Calculated properties

HSEsol gives the In-Nb pair (In_Hf–Nb_Hf) in baddeleyite-type HfO2 (in its lowest form at each charge) (remark: the supercell may bias an open shell's anisotropy; not checked against measurements) a P_min (q = -1, E_F at VBM), lowest principal value of the elastic dipole tensor P_ij (P > 0 for expansion) of -0.2 eV, a middle principal elastic dipole moment at charge -1, Fermi level at VBM (sign convention: positive expands the crystal) of 3.3 eV and a highest principal component of the elastic dipole tensor, P_max (charge state -1, Fermi level at the valence band maximum, positive for expansion of the host) of 5.9 eV. r²SCAN predicts that indium on the silicon site near the interface of a-SiO2 on a-InGaZnO4 (2.1 Å into the amorphous SiO2 from interface 1, at a site bonded to 4 O) (remark: one site in one model; a metastable level in HSE06; includes a wider rearrangement of the stack; involves a charge at which the stack's own anions bond to each other; not converged with the cell's size; its depth differs with its charge; the same calculation in HSE06 missed its lab check) has an ε(+1/0) − E_VBM, a-InGaZnO4 of 0.51 eV. rev-vdW-DF2 on r2SCAN+rVV10 geometries gives the reaction Sr-O + H2 → Sr-H + H-O of one molecule with one Sr-O bond in amorphous SrTiO3 (at one 2.36 Å bond picked as typical, with the attacked Sr bonded to 8 O, and the leaving O to 1 Ti and 3 Sr at angles of 102°, 110° and 118° to the bond) (remark: barely checked against measurements; a learned potential made the glass; other bonds change too; probably about 0.2 eV too low, to judge by coupled cluster on molecules; the search is unsure in glasses with a metal; reducing the cations instead may be far more favourable; the attacked bond doesn't fully break) a TS energy (relative to the isolated molecule and bare glass) of 1.82 eV. B2GP-PLYP-D3(BJ)//ωB97X-D3(BJ) predicts that the gas-phase dissociative electron attachment e⁻ + SiCl3(hfac) → SiCl3⁻ + hfac (hfac: hexafluoroacetylacetonato) (remark: not checked against measurements) has an E_th (thermochemical, 0 K) of 1.52 eV. r2SCAN+rVV10 predicts that a surface O atom (bonded to Ga, and to Mo of the adsorbate; 1.0 Å above the adsorbate-free surface's top heavy atom) beside reacted MoF6 (split into F4Mo (on Ga and O) and 2 × F (on Ga)) on β-Ga2O3 (010) surface without adsorbates (coverage 0.73 per nm²) (remark: the surface is metastable, as it has a lower form; other products may be lower) has a r(O-Ga) of 1.96 Å and a substrate–adsorbate bond distance d(O–Mo) of 1.75 Å. In the lab, Al1 Ni3 (Pm-3m) shows a = 3.57 Å (property table). r²SCAN predicts that cubic Al1 Ni3 (Pm-3m) (L12 structure) has an a-axis lattice constant of 3.524 Å. TASK on r2SCAN geometries gives Ge-substituted AlAs (F-43m, As-site dopant fraction 6.25%, dopant concentration 1.4×10²¹ cm⁻³) (periodic array of neutral dopants, at the undoped r2SCAN lattice, no spin-orbit coupling) (remark: not checked against measurements) a retained spectral weight (unfolded band, Fermi surface) of 59 %, a fraction of the band's weight on germanium at the Fermi surface of 24 % and a host band weight on the substitution site before doping (at the Fermi surface) of 5.2 %. RPBE ΔSCF on r2SCAN+rVV10 geometries predicts that a C atom (in C4H10N; bonded to 2 H, N and C; one of 2 alike) of reacted Ta(NtBu)(NEt2)3 (split into C12H29N3Ta (on Si and Ti) and C4H10N (on Si and Ti)) on bare C54-TiSi2(001) (coverage 0.64 per nm²) (remark: not checked against measurements; the thin slab distorts; the surface is metastable, as it has a lower form; other products may be lower) has a core-level C 1s binding-energy shift (relative to C bonded to 2 H, N and C in gaseous Ta(NtBu)(NEt2)3, a mean over 6 such atoms, after adding the adsorbate-free surface's work function) of -1.36 eV. LAK on r2SCAN geometries predicts that a Zn atom (bonded to 4 O; 2.88 Å from the defect) at interstitial H (charge -1; as a hydroxyl; nearest metals Zn at 2.4 Å, Zn at 2.4 Å, Zn at 2.7 Å, Zn at 2.8 Å and Zn at 2.9 Å) in amorphous In-Zn-O with In:Zn = 1:3 (remark: such values missed their lab check; a learned potential made the glass; it may ionize in a larger cell; metals trap two of the electrons, and in HSE06 such forms are almost never as stable as charge +1; includes a lasting rearrangement of the glass; the sign means little, as η is near 1) has a nuclear quadrupole coupling constant C_Q of ⁶⁷Zn of -15.6 MHz. HSE06 predicts that the Ge-Mg pair (Ge_Si–Mg_Si) in 4H-SiC (P63mc) (on the hexagonal site of Si and the quasi-cubic site of Si, net spin 2 μB at charge 0 and 1 μB at charge -1) (remark: the pair isn't bound at some charges; the carrier changes its orbital on the way; such barriers missed their lab check, and real ones can be far lower) has a nonradiative hole capture barrier in the Marcus approximation, charge state -1 before capture of 0.12 eV. rev-vdW-DF2 gives an ordered monolayer of the amine C6H7N (R-NH2 → RNH2*, R = phenyl) on bare Ti(0001) (3.85 molecules per nm², 2 per cell) (remark: r2SCAN+rVV10's magnetism here may be an artefact; not every molecule is bonded to the surface; a ring has leant over, and binds through its carbons; without spin, though the layer may be magnetic) a mean number of surface anchoring bonds of 10 per molecule, an average distance from the adsorbate's C to the surface Ti atoms it is bonded to of 2.36 Å and an average distance from the adsorbate's N to the surface Ti atoms it is bonded to of 2.47 Å. HSE06 gives H_i in a-In-Si-O (In:Si = 14:1) (152-atom sample no. 2) (remark: a learned potential made the glass; not checked against measurements; the RPA puts such levels lower in energy) an E_c − E(+1/-1) between the ground-state sites of the two charge states (q = -1: hydride only) of -1.34 eV and a (+1/-1) charge transition level below the conduction band minimum, between the most stable site of each charge state of -0.83 eV. transition-state theory on r2SCAN+rVV10 predicts that the reaction Hf-O + NH3 → Hf-NH2 + H-O of one molecule with one Hf-O bond in vitreous HfAl2O5 (at one 1.96 Å bond picked for a low product, with the attacked Hf bonded to 6 O, and the leaving O to 2 Hf at an angle of 139° to the bond) (remark: not checked against measurements; a learned potential made the glass; other bonds change too; includes the molecule's move from another atom, where it may react more easily; leaves out any barrier to the bond's final parting; no tunnelling or back reaction) has a pre-exponential factor including the ZPE term at 25 °C (log10 of the value in s⁻¹) of 15.1, a pre-exponential factor including the ZPE term at 400 °C (log10 of the value in s⁻¹) of 13.9 and a pre-exponential factor including the ZPE term at 900 °C (log10 of the value in s⁻¹) of 13.6. r2SCAN with half a core hole predicts that an O atom (neighbours Ga at 1.81 Å (which has 4 O), In at 2.15 Å (5 O), In at 2.17 Å (7 O)) in InGaZnO4 (amorphous, quench rate = 3 K/ps) (defect-free, quenched sample 6, 1 eV broadening, energy scale calibrated to ZnO's measured peak) (remark: not checked against measurements; a learned potential made the glass) has an O K-edge XANES peak height (absolute cross section, peak 1 of 3) of 1.02 Mb, a σ_abs at O K-edge peak 2 of 3 of 0.77 Mb and an O K-edge XAS peak height (absolute cross section, 3rd of 3 peaks) of 0.44 Mb. r2SCAN+rVV10 gives the reaction 1/2 O2(g) → O(surface) on O-covered Ag(100) at a coverage of 3.0 O atoms/nm², starting from the clean surface (1.33 nm² cell) (remark: this method missed its lab check) a mean reaction energy between zero coverage and this coverage of -1.03 eV and an interval-averaged reaction energy (coverage from 0.8/nm² to the current coverage) of -1.04 eV. rev-vdW-DF2 on r2SCAN+rVV10 geometries predicts that the reaction Al-O + H2 → Al-H + H-O of one molecule with one Al-O bond in amorphous Zr2Al2O7 (at the bond with the lowest transition state found) (remark: barely checked against measurements; a learned potential made the glass; probably about 0.2 eV too low, to judge by coupled cluster on molecules; the search is unsure in glasses with a metal) has a barrier height from the molecule's lowest-energy configuration adjacent to the bond of 0.29 eV.